Calculated properties

Calculations on the point defect Br_B in AlB2-type tantalum diboride (P6/mmm) (1 out of 16) with r2SCAN+SOC yield a DOS near E_F (about ±0.4 eV) of 0.275 states/eV per atom.

With r2SCAN meta-GGA, we obtain for Y2ScInN4 (Pmm2) an effective mass of electrons of 0.31 m₀.

With r2SCAN+rVV10, we obtain for the point defect V_Fe (q = 0) (site 1 of 5) in M-type hexaferrite SrM (64 atoms per supercell, pure elements as reference) (remark: doubtful: it includes the strain energy of another functional's geometry) a defect formation energy of 3.9 eV.

With r2SCAN+SOC, we obtain for the (010) surface plane of orthorhombic La2AlSi (Amm2) (4.5 Å thin film) a work function of 2.9 eV.

Calculations on the (110) surface plane of monoclinic BaCoTaO5 (C2/c) (10.6 Å thin film) with HSE03 yield an electron affinity χ of 2.9 eV.

Calculations on the point defect Cd_Cu (q = 0) in trigonal LaCuCdAs2 (P3m1) (45 atoms per supercell, pure elements as reference) with PET-OMat-S+D3(BJ) (machine-learned potential) yield a defect formation energy of -0.2 eV.

Calculations on Ba2GaBi5 (I4mm) with SG4 yield a DOS near E_F (about ±0.4 eV) of 0.514 states/eV per atom.

Calculations on the point defect Tl_In (site 1 of 4) in triclinic In4Ga4Se7Te (P1) (1 out of 8) with PBEsol+D3(BJ) (remark: doubtful: it includes the strain energy of another functional's geometry) yield an energy of substitution of 0.6 eV.

With r2SCAN meta-GGA, we obtain for Ag9Zn2Al (P4/mmm) a lattice parameter a of 4.085 Å and a c-axis lattice parameter of 11.89 Å.

Calculations on Zn2SnGeS6 (R3) with PBEsol+D3 yield a calculated E_g of 1.0 eV.

Calculations on the point defect Sn_Sb in tetragonal BaLaSb (I4/mmm) (1 out of 10) with r2SCAN+SOC yield a DOS near E_F (about ±0.4 eV) of 0.999 states/eV per atom.

With DFT (PBEsol), we obtain for the point defect Al_Si (site 3 of 4) in monoclinic SnGeSi4N8 (Pm) (1 out of 8) (remark: doubtful: the moment doesn't fit the electron count, so bands are partly filled on this k-mesh) a calculated widest gap in the density of states around E_F of 2.568 eV and a calculated E_LUMO − E_HOMO of 0.000 eV.

With HSE06 hybrid DFT, we obtain for the point defect Ga_Al (site 6 of 7) in monoclinic MoAl4 (Cm) (1 out of 24) an energy of substitution of 0.0 eV.

Calculations on N substituting for P in Na2PSe3 (Cmce) (1 in 4) with r2SCAN meta-GGA yield an energy of substitution of 3.4 eV.

With HSE06 hybrid DFT, we obtain for the point defect Y_Ba in cubic LiBa4Sb3O12 (Im-3m) (1 out of 8) (remark: doubtful: the moment doesn't fit the electron count, so bands are partly filled on this k-mesh) a calculated widest gap in the density of states around E_F of 2.949 eV, a calculated E_LUMO − E_HOMO of 0.000 eV, a net spin magnetisation per cell of 0.750 Bohr magnetons and a maximum site-projected spin moment of 0.033 Bohr magnetons.

With DFT (PBEsol), we obtain for the (110) surface plane of cubic HfCrRuAl (F-43m) (15.4 Å thin film) an average nearest-neighbour interatomic distance of 2.647 Å, a geometric slab thickness excluding atomic radii of 13.28 Å and a separation of the closest pair of atoms of 2.550 Å.

Calculations on orthorhombic La5Pd2Al (Fmmm) with HSE06 hybrid DFT yield a DOS near E_F (about ±0.4 eV) of 0.862 states/eV per atom.

Calculations on a 2D slab of trigonal InGeTe3 (P-31m) (4 layers thick) with DFT-LDA yield an electron affinity χ of 4.9 eV.

With r2SCAN meta-GGA, we obtain for the (10-10) surface plane of trigonal PtNi2Al3 (P-3m1) (10.8 Å thin film) a specific surface energy of 1.9 J/m².

With r2SCAN meta-GGA, we obtain for rhombohedral Ga6AlAs5Sb2 (R3m) a lattice parameter a of 4.110 Å and a c-axis lattice parameter of 70.50 Å.

With HSE06 hybrid DFT, we obtain for the (100) surface plane of orthorhombic Zr2AuC (Cmcm) (6.5 Å thin film) a DOS near E_F (about ±0.2 eV) of 0.499 states/eV per atom.

Calculations on the (110) surface plane of monoclinic Ag4CuAl3 (P2/m) (9.8 Å thin film) with r2SCAN meta-GGA yield a DOS near E_F (about ±0.2 eV) of 0.279 states/eV per atom.

Calculations on SiGe7N16 (R-3) with PET-OMat-S (machine-learned potential) yield an atomic volume of 9 Å3/atom.

With DFT-LDA, we obtain for the (001) surface plane of orthorhombic PuPt (Cmcm) (4.2 Å thin film) a work function of 3.7 eV.

With GAM, we obtain for tetragonal AgSn (I4/m) a DOS near E_F (about ±0.2 eV) of 0.379 states/eV per atom.

With DFT (PBEsol), we obtain for hexagonal Sc2N (P63mc) a ΔH_f of -1.4 eV/atom.

With SG4, we obtain for the point defect C_i (q = 0) in tetragonal LaZnRhGe2 (I-4m2) (supercell size: 25 atoms) a DOS near E_F (about ±0.4 eV) of 0.434 states/eV per atom.

With DFT (PBEsol), we obtain for the point defect Ca_Al (q = 0) (next to 5 Al, 2 Ca and 5 Ni) in orthorhombic CaNi5Al7 (Imm2) (supercell size: 26 atoms) a DOS near E_F (about ±0.4 eV) of 0.486 states/eV per atom.

Calculations on Cd substituting for Cu (next to 8 In and 2 Ni) in NiAgCu2In8 (C222) (1 in 6) with r2SCAN meta-GGA yield a DOS near E_F (about ±0.4 eV) of 0.376 states/eV per atom.

When Co3PdN (Pm-3m) is measured, the ordered moment is 1.2 μB (film, for Co, magnetometry). Calculations on Co3PdN (Pm-3m) with AM05 yield a DOS near E_F (about ±0.4 eV) of 1.155 states/eV per atom, a spin polarization P close to the Fermi level of -62.95 % and a maximum site-projected spin moment of 1.557 Bohr magnetons.

Calculations on the (100) surface plane of tetragonal SrMgAg (P4/nmm) (11.3 Å thin film) with rev-vdW-DF2 yield a work function of 3.3 eV.

Calculations on the (100) surface plane of tetragonal HfAsP (P4/nmm) (10.7 Å thin film) with HSE06 hybrid DFT yield a calculated E_g of 0.0 eV.